Al4In3P5As2 (Cm, #8), applied [001]–[010] shear of +1.2% | GGA-PBE | effective mass of electrons: 0.11 m₀
stannite copper cadmium tin selenide, under biaxial strain of +0.5% in the (001) plane | GGA-PBEsol | lattice parameter along the a axis: 5.831 Å | unit cell dimension c: 11.31 Å | volumetric mass density: 5.819 g/cm^3 | ⟨dNN⟩: 2.450 Å | shortest center-to-vertex distance in the Sn coordination polyhedron: 2.590 Å | longest Sn bond length in the first coordination shell: 2.590 Å; vs lab value: unstrained Cu2CdSnSe4 (tetragonal, I-42m): a = 5.832 Å, density 5.75 g/cm³ (experimental)
defect chalcopyrite Al2HgTe4 | LDA | calculated minimum direct energy gap: 1.430 eV
lanthanum tantalum niobium oxide La2TaNbO8 (P2, #3), uniaxially strained by -1% along [001] | GGA-PBEsol | longest Nb bond length in the first coordination shell: 2.222 Å | mean ε_trans: 0.354 %
PbTaCSn (R3m, #160) | LDA | enthalpy of formation: 0.53 eV per atom
PtOTe (P3m1, #156) | LAK (remark: doubtful: it includes the strain energy of another functional's geometry) | enthalpy of formation: -0.35 eV per atom
ordered W0.5Mo0.5S2 (P-6m2, #187) | HSE06@PBE | calculated Eg: 1.41 eV; vs lab value: W0.5Mo0.5S2 (alloy, P63/mmc): band gap 1.4 eV (photoluminescence at ambient conditions)
ordered Sn0.5Ge0.5Se (Cmc21, #36) | vdW-DF-cx | average volume per atom: 25.8 Å³/atom
SrHBr (P4/nmm) | PBE+D3(BJ) | volumetric mass density: 4.399 g/cm^3 | ⟨dNN⟩: 2.726 Å | lattice parameter along the a axis: 4.200 Å | unit cell dimension c: 7.211 Å | mean bond length between the Br site and its 8 nearest neighbours: 3.231 Å; vs lab value: density 4.24 g/cm³ (PbFCl type), a = 4.254, c = 7.29 Å (PbFCl type)
ordered Ge0.125Si0.875 (R3, #146), under biaxial strain of -0.5% in the (0001) plane | GFN1-xTB (tight binding) | average volume per atom: 20.4 Å³/atom
SnCsBrI2 perovskite (P4/mmm, #123), under biaxial strain of -1.5% in the (001) plane | PET-OMAD-S (machine-learned potential) | average volume per atom: 42.0 Å³/atom
NbSeSCl2, atomically thin sheet | GGA-PBEsol | ⟨dNN⟩: 2.377 Å | geometric thickness (center to center of the outermost atoms): 4.343 Å | lattice parameter along the a axis: 6.183 Å | lattice parameter b: 11.15 Å | mean bond length between the Cl site and its 2 nearest neighbours: 2.562 Å
silver tantalum niobium oxide Ag2TaNbO6 (R3, #146), P = 6 GPa | GGA-PBEsol | hole effective mass (harmonic mean over directions): 1.657 m₀
manganese iron arsenide MnFeAs (P4/nmm, #129) | GGA-PBE | average volume per atom: 13.5 Å³/atom; vs lab value: volume 14.00 Å³/atom (diffraction)
tetragonal PbTiO3 (P4mm) | GGA-PBEsol | lattice parameter along the a axis: 3.876 Å | unit cell dimension c: 4.188 Å | volumetric mass density: 8.000 g/cm^3 | ⟨dNN⟩: 1.999 Å; vs lab value: a = 3.899, c = 4.153 Å (tetragonal perovskite, 298 K), density 7.82 g/cm³ (macedonite, tetragonal perovskite)
ordered ReSe0.5S1.5, atomically thin sheet | LDA (remark: doubtful) | vacuum work function: 4.52 eV